| Crystal | Symmetry | Case | Theory | Remark | Result | expt. |
|---|---|---|---|---|---|---|
| monoclinic CoLi7Mn4O12 | C2 | - | PBEsol | not the ground state | minimum distance from Li to its nearest neighbors 1.991 Å | - |
| LaSc2S4I | P4/mmm | - | PBEsol | - | crystal density 3.377 g/cc; mean NN distance 2.583 Å; unit-cell edge length a 4.776 Å; c lattice constant 10.43 Å; average nearest-neighbor distance at the 2-coordinate I site 2.794 Å | - |
| tetragonal Li3O16Ti8 | P-4m2 | uniaxial strain ε = +3% along [001] | GFN1-xTB (tight binding) | - | density of states within about 0.4 eV of the Fermi energy 0.442 states/eV per atom; strain-induced change in total energy 2.294 meV/atom; tension-positive uniaxial stress 2.933 GPa | - |
| trigonal ReSSe | P-3m1 | - | LDA | - | elastic stiffness c33 73.81 GPa; elastic stiffness c44 18.89 GPa; polycrystalline Poisson's ratio ν (Hill average) 0.271 | - |
| tetragonal FeO6Sr2Ta | P4/mmm | uniaxial strain ε = +0.5% along [100] | r2SCAN | - | density of states within about 0.2 eV of the Fermi energy 0.142 states/eV per atom; spin polarization near EF -66.92 %; largest atomic spin magnetic moment 3.997 μ_B; strain-induced change in total energy 0.254 meV/atom; tension-positive uniaxial stress 1.535 GPa | - |
| corundum-type titanium sesquioxide | - | - | MACE-MPA-0 (machine-learned potential) | - | average volume per atom 10.6 Å3/atom | volume = 10.44 Å³/atom (diffraction) |
| rock-salt ScN | Fm-3m | at 10 GPa | LDA | - | average volume per atom 10.4 Å3/atom | ScN (Fm-3m) at ambient pressure: volume = 10.94 Å³/atom (diffraction) |
| AlRe3 | Fm-3m | - | PET-MAD-S 1.6 (machine-learned potential) | - | B0 285 GPa | - |
| HfWN2 | P-6m2 | - | PW91+SOC | - | computed VBM–CBM gap 0.00 eV | - |
| tetragonal scandia | P42/mcm | - | MACE-MPA-0 (machine-learned potential) | - | average volume per atom 13.5 Å3/atom | Sc2O3 (Ia-3): volume = 11.80 Å³/atom (diffraction) |
| trigonal Br5Cd2ClFe | P3m1 | - | LDA | - | density of states within about 0.2 eV of the Fermi energy 0.519 states/eV per atom; spin polarization near EF -100 %; largest atomic spin magnetic moment 3.504 μ_B | - |
| ordered In0.5Ga0.5Se | - | two-dimensional structure | PBE0@PBE | doubtful | electron affinity (EA) 3.89 eV | - |
| lanthanum tritelluride | - | two-dimensional structure, biaxially strained in plane by -1% | PBE | - | work function 5.00 eV | - |
| trigonal As2Cu2Sr | P-3m1 | under biaxial strain of +1.2% in the (0001) plane | PBEsol | - | density of states within about 0.2 eV of the Fermi energy 0.713 states/eV per atom; strain-induced change in total energy 1.450 meV/atom; average in-plane stress (tensile positive) 0.862 GPa | - |
| Pb3S2Se | P-3m1 | +1.5% uniaxial strain along [0001], other dimensions held | PBEsol0 | - | computed VBM–CBM gap 1.22 eV | - |
| cubic H3MgTl | Pm-3m | - | PBE | - | minimum optical phonon frequency ω_min at the Γ point (imaginary modes negative) 77.33 cm^-1; ⟨ε∞⟩ 7.027 | - |
| zinc-blende gallium antimonide | F-43m | - | LDA | doubtful | crystal density 5.723 g/cc | density = 5.613 g/cm³ (zincblende) |
| monoclinic Ag2CuO3 | C2/c | uniaxial strain ε = +1.5% along [100] | PBEsol | - | longest center-to-vertex distance in the Cu coordination polyhedron 1.913 Å; strain averaged over the two transverse directions -0.756 % | - |
| monoclinic Co4Fe | C2/m | uniaxial strain ε = +2% along [100] | PBEsol | - | density of states within about 0.2 eV of the Fermi energy 1.024 states/eV per atom; spin polarization near EF -67.32 %; largest atomic spin magnetic moment 2.490 μ_B; strain-induced change in total energy 4.265 meV/atom; tension-positive uniaxial stress 6.399 GPa | - |
| trigonal Cu2Ir | P-3m1 | (0001) biaxial strain, ε∥ = -4.5%, ε⊥ = 0 | PBEsol | - | computed VBM–CBM gap 0.00 eV | - |
| monoclinic O5SbTa | P2/m | - | PBE | - | minimum distance from O to its nearest neighbors 1.898 Å; longest center-to-vertex distance in the O coordination polyhedron 2.215 Å | - |
| tetragonal ClFK2 | P4/mmm | - | PET-MAD-S 1.6 (machine-learned potential) | - | B0 24 GPa | - |
| 3R-MoSSe | - | - | MACE-MPA-0+D3(BJ) (machine-learned potential) | - | average volume per atom 18.7 Å3/atom | - |
| monoclinic AlB4P5 | Cm | - | PBE | doubtful | electron band mass 0.31 m_0 | - |
| orthorhombic HfO4W | Pnc2 | - | PBEsol | - | computed VBM–CBM gap 0.00 eV | - |
| orthorhombic CrLa3O8Sn | Cmcm | - | PBE+U | - | E_f -3.06 eV per atom | - |
| 2H-tungsten diselenide | P63/mmc | - | r2SCAN+rVV10 | - | electron band mass 0.53 m_0 | - |
| cubic BZO | Pm-3m | initial structure: R3m | MACE-MPA-0 (machine-learned potential) | - | E_f -3.38 eV per atom | formation enthalpy = -1779 kJ/mol (cubic perovskite, powder, 298.15 K, bomb calorimetry) |
| cubic perovskite calcium ruthenium trioxide | - | - | PBEsol | - | crystal density 5.433 g/cc; mean NN distance 2.093 Å; unit-cell edge length a 3.867 Å; average nearest-neighbor distance at the 12-coordinate Ca site 2.734 Å | - |
| hexagonal I2InP2V | P-6m2 | under biaxial strain of +1% in the (0001) plane | PBE+D3(BJ) | - | out-of-plane strain normal to (0001) -0.239 % | - |
| RuIrO4 | Cmmm | - | LDA | - | minimum optical phonon frequency ω_min at the Γ point (imaginary modes negative) 179.8 cm^-1 | - |
| trigonal BGaPSb | P3m1 | under biaxial strain of -0.8% in the (10-10) plane | HSE06@PBE | - | computed VBM–CBM gap 1.12 eV | - |